Formula; Symmetry; Case; Functional; Remark; Mean atomic volume [Å^3/atom]; measured
GaBNP; P-6m2; (0001) in-plane biaxial strain of -2.4%; PBE+D4; -; 13.9; -
GaAlN2; P3m1; -; GGA-PBE; -; 11.3; -
Ca3TiCAs2; P-6m2; -; SevenNet-l3i5 (machine-learned potential); not the ground state; 22.8; -
Cu-Al compound CuAl2; P-3m1; -; GGA-PBEsol; -; 14.4; CuAl2 (I4/mcm): volume = 14.96 Å³/atom (diffraction)
perovskite RbMnF3; Pm-3m; -; GGA-PBEsol; -; 15.1; -
corundum-type Ti2O3; R-3c; -; PW91; -; 10.5; volume = 10.44 Å³/atom (diffraction)
GeC; P63/mmc; at a pressure of 0.5 GPa; GFN1-xTB (tight binding); doubtful: it relaxed to a cell whose proportions differ from the given one's by over 8%; 18.4; -
Fe-Co-Ni compound FeCoNi; P3m1; -; GGA-PBEsol; -; 10.6; -
K4ZnBiAs; R3m; -0.5% biaxial strain in the (10-10) plane; GGA-PBE; -; 41.5; -
Ba2BiNbO6 (barium bismuth niobium oxide); Amm2; -; SevenNet-0+D3(BJ) (machine-learned potential); -; 16.9; -
AuSbO2; R-3m; at a pressure of 5 GPa; GGA-PBEsol; -; 16.3; -
Co-Pd compound CoPd; P-6m2; uniaxial strain ε = +0.75% along [0001]; GGA-PBEsol; -; 12.8; -